compound, space group, theory, result, experimental value
Y2Ag2Au, "I4/mmm, no. 139", DFT-PBEsol, "mean linear thermal expansion coefficient at 300 K (full QHA, PBEsol) 15.7 ×10⁻⁶ K⁻¹; magnitude ratio of negative to positive mode contributions to the CTE at 300 K (PBEsol) 5 %; mismatch of mean α_L(300 K) with 21 × 10⁻⁶ K⁻¹ (DFT-PBEsol) 6.9 ×10⁻⁶ K⁻¹", -
HfW3N, "P4/nmm, no. 129", DFT-PBEsol, "mean linear thermal expansion coefficient at 300 K (full QHA, PBEsol) 5.2 ×10⁻⁶ K⁻¹; magnitude ratio of negative to positive mode contributions to the CTE at 300 K (PBEsol) 0.0 %; PBEsol magnitude of the mean linear thermal expansivity at T = 300 K 5.1 ×10⁻⁶ K⁻¹", -
Zr4Sb3, I-43d, DFT-PBEsol, "mean linear thermal expansion coefficient at 300 K (full QHA, PBEsol) 9.8 ×10⁻⁶ K⁻¹; magnitude ratio of negative to positive mode contributions to the CTE at 300 K (PBEsol) 0.0 %; mismatch between the PBEsol mean linear thermal expansion coefficient over 300–1000 K and 8 × 10⁻⁶ K⁻¹ 1.8 ×10⁻⁶ K⁻¹", -
Y2Hg3Pb3, "Pmmm, no. 47", DFT-PBEsol, "mean linear thermal expansion coefficient at 300 K (full QHA, PBEsol) 24.0 ×10⁻⁶ K⁻¹; magnitude ratio of negative to positive mode contributions to the CTE at 300 K (PBEsol) 0.0 %; mismatch of mean α_L(300 K) with 21 × 10⁻⁶ K⁻¹ (DFT-PBEsol) 0.6 ×10⁻⁶ K⁻¹", -
AgZnIn4, "I422, no. 97", DFT-PBEsol, "mean linear thermal expansion coefficient at 300 K (full QHA, PBEsol) 33.2 ×10⁻⁶ K⁻¹; magnitude ratio of negative to positive mode contributions to the CTE at 300 K (PBEsol) 0.0 %", -
OsPdP6, "C2/m, no. 12", DFT-PBEsol, "mean linear thermal expansion coefficient at 300 K (full QHA, PBEsol) 5.2 ×10⁻⁶ K⁻¹; magnitude ratio of negative to positive mode contributions to the CTE at 300 K (PBEsol) 0.0 %", -
Li3In, "Fm-3m, no. 225", DFT-PBEsol, "mean linear thermal expansion coefficient at 300 K (full QHA, PBEsol) 39.7 ×10⁻⁶ K⁻¹; magnitude ratio of negative to positive mode contributions to the CTE at 300 K (PBEsol) 0.0 %", -
Hf3BN, "R-3m, no. 166", "PBEsol, fully quasi-harmonic", "mean linear thermal expansion coefficient at 300 K (full QHA, PBEsol) 6.2 ×10⁻⁶ K⁻¹", -
MgTi2CN2, "P-3m1, no. 164", DFT-PBEsol, "mean linear thermal expansion coefficient at 300 K (full QHA, PBEsol) 8.8 ×10⁻⁶ K⁻¹; magnitude ratio of negative to positive mode contributions to the CTE at 300 K (PBEsol) 0.0 %", -
NaHgBi, "P6_3mc, no. 186", DFT-PBEsol, "mean linear thermal expansion coefficient at 300 K (full QHA, PBEsol) 27.9 ×10⁻⁶ K⁻¹; magnitude ratio of negative to positive mode contributions to the CTE at 300 K (PBEsol) 0.0 %; PBEsol adiabatic pressure derivative of temperature (∂T/∂p)_S at 300 K 14.3 K/GPa", -
Sc3InO, Pm-3m, "PBEsol, fully quasi-harmonic", "mean linear thermal expansion coefficient at 300 K (full QHA, PBEsol) 12.0 ×10⁻⁶ K⁻¹", -
UPt4Ge12, "Im-3, no. 204", DFT-PBEsol, "mean linear thermal expansion coefficient at 300 K (full QHA, PBEsol) 11.2 ×10⁻⁶ K⁻¹; PBEsol share of the thermal expansion from γ > 0 modes offset by γ < 0 modes at 300 K 4 %", -
TiMoP, "P-62m, no. 189", "PBEsol, fully quasi-harmonic", "mean linear thermal expansion coefficient at 300 K (full QHA, PBEsol) 7.3 ×10⁻⁶ K⁻¹", -
Mg2Rh5GaB2, "P4/mbm, no. 127", DFT-PBEsol, "mean linear thermal expansion coefficient at 300 K (full QHA, PBEsol) 9.6 ×10⁻⁶ K⁻¹; magnitude ratio of negative to positive mode contributions to the CTE at 300 K (PBEsol) 0.0 %", -
Zr5CSb3, P63/mcm, DFT-PBEsol, "mean linear thermal expansion coefficient at 300 K (full QHA, PBEsol) 9.7 ×10⁻⁶ K⁻¹; magnitude ratio of negative to positive mode contributions to the CTE at 300 K (PBEsol) 0.0 %", -
Zr2CSe MAX phase, -, "PBEsol, fully quasi-harmonic", "mean linear thermal expansion coefficient at 300 K (full QHA, PBEsol) 7.0 ×10⁻⁶ K⁻¹", "linear thermal expansion coefficient = 8.94 10⁻⁶/K (polycrystal, along c, 295 to 873 K, high-temperature X-ray diffraction)"
ScNiAl2, Cmcm, "PBEsol, fully quasi-harmonic", "mean linear thermal expansion coefficient at 300 K (full QHA, PBEsol) 11.1 ×10⁻⁶ K⁻¹", -
niobium diantimonide, "C2/m, no. 12", "PBEsol, fully quasi-harmonic", "mean linear thermal expansion coefficient at 300 K (full QHA, PBEsol) 8.1 ×10⁻⁶ K⁻¹", -
ThTcPO, P4/nmm, "PBEsol, fully quasi-harmonic", "mean linear thermal expansion coefficient at 300 K (full QHA, PBEsol) 7.2 ×10⁻⁶ K⁻¹", -
filled skutterudite CaOs4Sb12, -, DFT-PBEsol, "mean linear thermal expansion coefficient at 300 K (full QHA, PBEsol) 11.2 ×10⁻⁶ K⁻¹; magnitude ratio of negative to positive mode contributions to the CTE at 300 K (PBEsol) 1 %", -
Cu6P2S, "P-3m1, no. 164", DFT-PBEsol, "mean linear thermal expansion coefficient at 300 K (full QHA, PBEsol) 24.3 ×10⁻⁶ K⁻¹; magnitude ratio of negative to positive mode contributions to the CTE at 300 K (PBEsol) 0.0 %", -
Y2PSe, "I4_1/amd, no. 141", "PBEsol, fully quasi-harmonic", "mean linear thermal expansion coefficient at 300 K (full QHA, PBEsol) 10.1 ×10⁻⁶ K⁻¹", -
YCuSi, P63/mmc, "PBEsol, fully quasi-harmonic", "mean linear thermal expansion coefficient at 300 K (full QHA, PBEsol) 9.2 ×10⁻⁶ K⁻¹", -
Th2Ge, "I4/mcm, no. 140", "PBEsol, fully quasi-harmonic", "mean linear thermal expansion coefficient at 300 K (full QHA, PBEsol) 7.8 ×10⁻⁶ K⁻¹", -